Simulation summary

## C₁₂Br₈N₄S₂ [C2/m]
SOGGA results
remark: doubtful: it includes the strain energy of another functional's geometry
heat of formation: 0.35 eV atom⁻¹

## CuAlTe₂ [R3m]
LAK results
heat of formation: -0.34 eV atom⁻¹

## TiSe [P6₃/mmc]
RPA@PBEsol results
remark: doubtful: it includes the strain energy of another functional's geometry
heat of formation: -1.22 eV atom⁻¹
measured: TiSe (phase not stated): formation enthalpy -222 kJ/mol (298.15 K, provisional value, uncertainty 42 kJ/mol, phase homogeneity range uncertain, calorimetry)

## Ag₂HgGeS₂Se₂ [Fmm2]
WC results
remark: doubtful: it includes the strain energy of another functional's geometry
heat of formation: -0.19 eV atom⁻¹

## SrLiSeF [P4/nmm]
DFT-LDA results
heat of formation: -2.74 eV atom⁻¹

## Sc₂RuPd [Fm-3m]
DFT-LDA results
remark: doubtful: it includes the strain energy of another functional's geometry
heat of formation: -0.77 eV atom⁻¹

## C₁₀H₁₀F₄N₂Zn [P2₁/c]
r2SCAN+D3(BJ)-ATM results
heat of formation: -0.56 eV atom⁻¹

## C₂H₄Bi₄ [Cc]
r2SCAN+D3(BJ) results
heat of formation: 0.28 eV atom⁻¹

## In₅GaN₃As₃ [P3m1]
MACE-MPA-0 (machine-learned potential) results
heat of formation: 0.28 eV atom⁻¹

## Ca₅PdCd₄ [P4/mmm]
r2SCAN meta-GGA results
heat of formation: -0.42 eV atom⁻¹

## In₂CoNiBi₂ [R3m]
DFT (PBEsol) results
heat of formation: 0.02 eV atom⁻¹

## cubic SrTiO3 [Pm-3m]
SevenNet-l3i5+D3(BJ) (machine-learned potential) results
heat of formation: -3.24 eV atom⁻¹
measured: formation enthalpy -3.44 eV/atom (perovskite, 298 K)

## Zn₄Hg₂S₅Se [P3m1]
r2SCAN meta-GGA results
heat of formation: -0.67 eV atom⁻¹

## AgBiS [P1]
HSE06 hybrid DFT results
remark: doubtful: it includes the strain energy of another functional's geometry
heat of formation: -0.08 eV atom⁻¹

## Ge₂BiNbO₆ [R3]
HSE06 hybrid DFT results
remark: doubtful: it includes the strain energy of another functional's geometry
heat of formation: -1.59 eV atom⁻¹

## MgBeHg₂Te₄ [P3m1]
AM05 results
heat of formation: -0.28 eV atom⁻¹

## NaSr3Pd [I4mm]
AM05 results
heat of formation: -0.15 eV atom⁻¹

## In₄HgS₃ [P2/c]
DFT-LDA results
remark: doubtful: it includes the strain energy of another functional's geometry
heat of formation: -0.57 eV atom⁻¹

## MnPdN₂ [I-42d]
DFT (PBEsol) results
heat of formation: 0.00 eV atom⁻¹

## Cu6Pd2Sn3Sb [Pmm2]
r2SCAN meta-GGA results
remark: doubtful: it includes the strain energy of another functional's geometry
heat of formation: 0.03 eV atom⁻¹

## Mn₂FeNi₉ [P-3m1]
DFT (PBEsol) results
heat of formation: -0.09 eV atom⁻¹

## MgSnCl₆ [P312]
PET-MAD-S 1.6 (machine-learned potential) results
heat of formation: -1.45 eV atom⁻¹

## Ag3AsO4 [C2/c]
DFT (PBEsol) results
remark: doubtful: two programs disagree under PBEsol
heat of formation: -0.65 eV atom⁻¹
measured: Ag3AsO4 (P-43n): formation enthalpy -634 kJ/mol (powder, 298 K, tabulated standard enthalpy)

## Hf2TiPd2Ni2Sb4 [Pm]
PET-OMat-S (machine-learned potential) results
heat of formation: -0.52 eV atom⁻¹